1. SnSi3 (space group P3m1), (11-20) surface, 8.0 Å film, hydrogen-capped: hybrid DFT (HSE06) calculated band gap 2.2 eV
2. In2Ga2AlP5 (space group R3m), (11-20) surface plane, 7.9 Å film: DFT (LDA) ionization potential 5.6 eV
3. rock-salt gallium mononitride: PET-OMat-S (machine-learned potential) volume 10 Å³ per atom [experimental value: GaN (P63mc): volume 11.52 Å³/atom (diffraction)]
4. MgZnO2 (space group Pmc21): r2SCAN+D3(BJ) (remark: doubtful: it includes the strain energy of another functional's geometry) formation energy -2.3 eV per atom
5. CaAgP (space group P-62m), (10-10) surface, 18.0 Å film: DFT (PBEsol) surface energy 1.1 J/m²
6. Ta3CN2 (space group Ama2), (0 1 0) surface plane, 9.1 Å film: DFT (PBEsol) work function 4.4 eV
7. NaY2ScS4 (space group C2/m), (0 1 0) surface plane, 5.8 Å film: DFT (r2SCAN) (remark: doubtful: it includes the strain energy of another functional's geometry) surface energy 1.1 J/m²
8. Hf2Sn2Te3SSe4 (space group P1): DFT (PBE) mean electron effective mass 0.70 electron masses
9. ordered Sc0.5In0.5N (space group P4/mmm): DFT (PBEsol) bulk modulus 194 GPa
10. lithium hydride (space group R-3m), Li_i^0 defect, under -2.4% of biaxial strain in the (111) plane, 54-atom cell, H-rich: r2SCAN+rVV10 (remark: doubtful: it includes the strain energy of another functional's geometry) formation energy 4.2 eV
11. B-ditantalum pentoxide, O_i^0 defect, 28-atom cell, Ta-rich: DFT (PBEsol) formation energy 5.6 eV
12. Ru2Cl3Br3 (space group Amm2), neutral Br-on-Cl antisite (site 1 of 2), 32-atom cell, from the pure elements: MACE-MPA-0 (machine-learned potential) (remark: doubtful: it includes the strain energy of another functional's geometry) formation energy 0.3 eV